First-principles data

When tetragonal cesium superoxide is calculated with rev-vdW-DF2, the magnetization M is 0.33 μB per atom.
When perovskite YTiO3 (Pnma, #62) is calculated with r²SCAN0, the mean atomic volume is 11.4 Å³ per atom. When YTiO3 (Pnma) is measured, the volume is 11.55 Å³/atom (293 K, diffraction).
We ran revPBE on chalcopyrite copper aluminum disulfide and found that its a-axis lattice constant is 5.379 Å and its c-axis length is 10.624 Å. Experimentally, CuAlS2 (I-42d) has a = 5.323, c = 10.44 Å (chalcopyrite, 298 K).
We ran HSE06 on m-lithium zirconate and found that its calculated minimum direct band gap is 5.59 eV. Measurements on it find a smallest direct gap of 5.5 eV (powder, UV-vis diffuse reflectance).
We ran BLYP on Mo5Ge3 (P63/mcm) and found that its magnetization M is 0.00 μB per atom.
We ran vdW-DF2 on C14 HfMn2 (P6_3/mmc, #194) and found that its magnetization M is 0.42 μB per atom.
We ran vdW-DF2 on wurtzite zinc sulphide (P6_3mc, #186) and found that its B_0 is 58 GPa. As measured, it has a bulk modulus of 76 GPa (single crystal).
We ran revTPSS on tetragonal trimanganese tetraoxide (I4_1/amd, #141) and found that its mean atomic volume is 11.1 Å³ per atom. Experimentally, it has a volume of 11.25 Å³/atom (295 K, diffraction).
When monoclinic Pb3Bi(PO4)3 (Cc, #9) is calculated with HSEsol, the enthalpy of formation is -2.02 eV per atom.
We ran optB86b-vdW on hexagonal palladium silicide and found that its mean atomic volume is 14.2 Å³ per atom. Measurements on Pd2Si (P-62m) find a volume of 13.94 Å³/atom (diffraction).
When CsCl-type thallium(I) chloride is calculated with B3LYP, the elastic stiffness coefficient c33 is 38.6 GPa, the elastic stiffness coefficient c44 is 2.6 GPa and the elastic stiffness coefficient c66 is 2.6 GPa. In the lab, TlCl (Pm-3m) shows a C44 of 7.69 GPa (cubic, single crystal, 298 K).
When orthorhombic dicalcium cuprate (Immm, #71) is calculated with PBE0, the elastic stiffness coefficient c33 is 267 GPa, the elastic stiffness coefficient c44 is 119 GPa and the elastic stiffness coefficient c66 is 39.1 GPa.
We ran r²SCAN0 on monoclinic calcium pyrotantalate (C2, #5) and found that its mean atomic volume is 12.7 Å³ per atom. As measured, Ca2Ta2O7 (Fd-3m) has a volume of 12.67 Å³/atom (diffraction).
When Tl2Te3 (Cc) (on the r2SCAN+rVV10 structure) is calculated with r²SCAN0, the calculated minimum direct band gap is 1.89 eV. When Tl2Te3 (C2/c) is measured, the band gap is 0.7 eV (single crystal, conductivity and Hall effect).
We ran PBE+D3 on ω-tungsten diboride and found that its a-axis lattice constant is 2.993 Å and its c-axis length is 13.970 Å. As measured, it has a = 2.983, c = 13.879 Å (diffraction).
When hexagonal Bi2Ge3O9 (P6_3/m, #176) is calculated with BLYP, the enthalpy of formation is -1.51 eV per atom.
We ran B3LYP on NaCl-type lithium bromide (remark: without LO-TO splitting) and found that its highest phonon wavenumber at q = 0 (without LO–TO splitting) is 92 1/cm. Experiment gives LiBr (Fm-3m) a highest zone-centre phonon of 171 cm⁻¹ (film, 295 K, far-infrared transmission minimum).
When langasite-type STGS is calculated with PBEsol, the total (electronic + ionic) dielectric constant is 15.6. In the lab, Sr3Ga3TaSi2O14 (P321) shows a static permittivity of 11.8 (langasite type, single crystal, along a, 298 K).
We ran LDA on monoclinic violet tungsten oxide (P2/m, #10) and found that its magnetization M is 0.00 μB per atom.
We ran LC-ωPBE on orthorhombic zinc germanium nitride (at the r2SCAN geometry) and found that its calculated band gap is 8.58 eV. Measurements on it find a band gap of 3.3 eV (orthorhombic).
When monoclinic zirconium trisulfide (P2_1/m, #11) is calculated with B3LYP (remark: it relaxed far from the starting structure), the calculated minimum direct band gap is 2.54 eV. As measured, it has a smallest direct gap of 2.57 eV (ZrSe3 type, single crystal, E perpendicular to b, optical absorption).
When B3 beryllium telluride is calculated with rev-vdW-DF2, the elastic stiffness coefficient c33 is 96.8 GPa, the elastic stiffness coefficient c44 is 49.8 GPa and the elastic stiffness coefficient c66 is 49.8 GPa.
When zinc-blende aluminum arsenide is calculated with HSE06+D3 (remark: of the electrons alone, at long wavelengths), the real part of the refractive index is 2.84 and the n_max − n_min is 0.000. Experimentally, it has a refractive index of 2.97 (at 900 nm).
When BaGd2CuO5 (Pnma) is calculated with r²SCAN+D3, the a-axis lattice constant is 12.240 Å, the lattice parameter b is 5.703 Å and the c-axis length is 7.197 Å. In the lab, it shows a = 12.321, b = 5.724, c = 7.226 Å (diffraction, on the paper's own axes).